Crystal, Space group, System, measured, Method, Remark, Result
PbSiOSe2, P212121, -, -, r2SCAN meta-GGA, -, bulk modulus B0 35 GPa
NaSrSb, No. 194, "+1% uniaxial strain along [1-100], other dimensions held", -, HSE06 hybrid DFT, -, "calculated direct gap Eg,dir 0.224 eV; ΔE vs. the undeformed cell 0.267 meV/atom; uniaxial stress (+ tensile, − compressive) 0.430 GPa"
La₂CuIrAs₂O₂, No. 115, -3% biaxial strain in the (001) plane, -, MACE-MPA-0 (machine-learned potential), -, ΔE vs. the undeformed cell 13.06 meV/atom; half-trace of the in-plane stress tensor (compression negative) -3.750 GPa
Ru₂CoAl₄, No. 166, -, -, optB86b-vdW, -, E_form -0.5 eV/atom
Zr₂Ti₂CN₃, No. 160, -1.2% uniaxial strain along [0001], -, v2-sregTM, -, density of states within about 0.2 eV of the Fermi energy 0.352 states/eV per atom
La₃RuSn, No. 221, -, -, r2SCAN meta-GGA, -, unit cell dimension a 5.432 Å; volumetric mass density 6.595 g cm⁻³; nearest-neighbor distance averaged over all atoms 2.941 Å; min. Ru–1NN distance 2.716 Å; maximum distance from Ru to its first-shell neighbors 2.716 Å
Li₁₀SnP₂S₁₂, No. 105, -, -, PBEsol+D3(BJ), -, "calculated direct gap Eg,dir 2.051 eV"
Mg2ZrAg, I4/mmm, -, -, DFT (PBEsol), -, calculated VBM–CBM gap 0.0 eV
NiH₃, No. 167, -, -, DFT (PBEsol), -, calculated VBM–CBM gap 0.0 eV
Sc₅Co₄Ge, No. 123, -, -, HSE06 hybrid DFT, -, magnetic moment per atom 0.2 μ_B/atom
TaW₂N₃, No. 155, -, -, PET-MAD-S 1.6 (machine-learned potential), -, bulk modulus B0 312 GPa
Ca₂Zn₂S₃Se, No. 156, -, -, DFT (PBEsol), without LO-TO splitting, highest-frequency Γ mode without LO–TO splitting 359 cm⁻¹
Li₅PS, No. 123, -, -, DFT (PBEsol), without LO-TO splitting, highest-frequency Γ mode without LO–TO splitting 487 cm⁻¹
RuAl₂, No. 62, -, "RuAl2 (orthorhombic TiSi2 type, Fddd): Debye temperature 520 K (ceramic, from elastic constants, ultrasonic pulse echo)", DFT (PBEsol), -, transverse acoustic velocity vT in polycrystalline form 3.763 km/s; Debye temperature ΘD from the average sound velocity 520.5 K
Pd₂Sn₃, No. 194, -3% biaxial strain in the (10-10) plane, -, DFT (PBEsol), -, mean atomic volume 21 Å³/atom
Mo₂SnC, No. 160, -, -, r2SCAN meta-GGA, -, mean atomic volume 15 Å³/atom